* TlCuO in Cmcm: GGA-PBEsol atomic volume 18 Å^3/atom
* β-Na₃SbS₄, under 2 GPa: r²SCAN effective mass of electrons 0.87 m0
* Zn₃Cd₂S₄Se in R3m: r2SCAN+rVV10 effective mass of electrons 0.16 m0
* ferroelectric NbLiO₃ in R3c, -1% uniaxial deformation along [112̄0]: PET-MAD-S 1.6+D3(BJ) (machine-learned potential) atomic volume 10 Å^3/atom [experiment: unstrained NbLiO3 (R3c): volume = 10.62 Å³/atom (diffraction)]
* SnCu₂Tl₂S₄ in Ibam: GGA-PBEsol longest S bond length in the first coordination shell 2.472 Å
* Al2PAs in P3m1, +0.5% uniaxial strain along [11-20]: GGA-PBE calculated energy band gap 1.3 eV
* TiHfCN in R3m, in the HfZrCN lattice: LDA density of states within about 0.2 eV of the Fermi energy 0.354 states/eV per atom, average Fermi velocity 5.740 10⁵ m/s
* SnS₂, isolated sheet, isotropic in-plane strain of +1.5%: LDA ΔE vs. the undeformed cell 4.412 meV atom⁻¹, mean in-plane stress (σxx + σyy)/2 (negative in compression) 1.358 N/m
* Sn₂SiGeO₈ in Pmmm: PBEsol+D3 (remark: doubtful: it includes the strain energy of another functional's geometry) ΔEf -2.0 eV per atom
* orthorhombic SnTi₃, +1% uniaxial deformation along [010]: LDA density of states within about 0.2 eV of the Fermi energy 0.914 states/eV per atom, ΔE vs. the undeformed cell 0.742 meV atom⁻¹, uniaxial stress σ (positive in tension) 1.458 GPa
* Pb₂TlIr₂ in P3̄m1, +1.2% uniaxial deformation along [0001]: r²SCAN (remark: doubtful: it includes the strain energy of another functional's geometry) ΔE vs. the undeformed cell 0.659 meV atom⁻¹
* K₃Cl₂I in P6̄m2, under 4 GPa: LDA harmonic mean of the directional hole effective masses 0.781 m0
* BiNaO₂ in C2/c, +0.75% uniaxial deformation along [001]: HSE06@PBE calculated minimum direct energy gap 1.938 eV
* CuCa₂O₂Cl₂ in I4/mmm, +2% biaxial (001) strain at constant perpendicular cell length: PET-OMAD-S (machine-learned potential) ΔE vs. the undeformed cell 9.061 meV atom⁻¹, mean biaxial stress (tension positive) 4.415 GPa
* Ni₃CdO₄ in Pm3̄m, uniaxially strained by +1% along [111], zero transverse strain: GGA-PBEsol (remark: doubtful) density of states within about 0.2 eV of the Fermi energy 0.847 states/eV per atom, spin polarization near EF -12.68 %, largest local magnetic moment (spin contribution) 0.405 μ_B, ΔE vs. the undeformed cell 0.613 meV atom⁻¹
* Al₅AsSb₄ in P4/mmm: PET-OMAD-S (machine-learned potential) ΔEf 0.2 eV per atom
* BiSbSeTe2 in C2/m: PET-OMAD-S+D3(BJ) (machine-learned potential) polycrystalline shear modulus in the Voigt-Reuss-Hill approximation 21.29 GPa, VRH Young's modulus 55.17 GPa, Voigt-Reuss-Hill Poisson ratio ν_VRH 0.296
* Sr2TiNbO6 in Fm-3m: MACE-MPA-0 (machine-learned potential) ΔEf -3.1 eV per atom
* wurtzite-derived beta-GaCuO₂: GGA-PBEsol lowest zone-centre optic mode frequency (negative when imaginary) 60.33 cm⁻¹
* DyMn4Co3O12 in Im-3: PBE+U ΔEf -1.9 eV per atom
* WTeCrMoO₁₂ in P4: GGA-PBEsol cell parameter a 5.115 Å, lattice constant c 7.698 Å, crystal density 5.371 g/cm^3, average nearest-neighbor distance 1.811 Å
* LaNbO4 in P-4m2: r²SCAN atomic volume 13 Å^3/atom [experiment: LaNbO4 (C2/c): volume = 13.85 Å³/atom (diffraction)]
* rock salt NaH, +2.4% uniaxial deformation along [001]: PBE+D3(BJ) effective mass of electrons 0.47 m0
* CrTi₂CN₂ in P3m1: GGA-PBE atomic volume 9 Å^3/atom
* Pd₅NiBr₂, isolated sheet: r²SCAN (remark: doubtful) vacuum work function 5.3 eV
* TaRu in R-3m: SevenNet-0 (machine-learned potential) ΔEf -0.1 eV per atom
* Ga₁₀MnNd₃ in Pmmm: GGA-PBE atomic volume 20 Å^3/atom
* GeSnS2Se2, sheet: HSE calculated energy band gap 1.1 eV
* Sr₃BaF₈ in R3̄m, (0001) in-plane biaxial strain of +0.5%: GGA-PBEsol effective mass of electrons 0.50 m0
* Pb₃S₂Se in Cm: GGA-PBE atomic volume 28 Å^3/atom
* Pt₃Rb₂S₄ in Fmmm, in the Rb₂Ni₃S₄ lattice: HSE calculated minimum direct energy gap 1.936 eV
* HfZrO4, sheet, +2% uniaxial strain in its plane, at right angles to a shortest lattice vector, other dimensions held: HSE06@PBE calculated minimum direct energy gap 6.616 eV